rev-vdW-DF2 predicts that bismuth bromide (P6₃22) ((0001) in-plane biaxial strain of -3%) has a volume of 33.1 Å³/atom. When unstrained BiBr3 (C2/m) is measured, the volume is 36.37 Å³/atom (diffraction).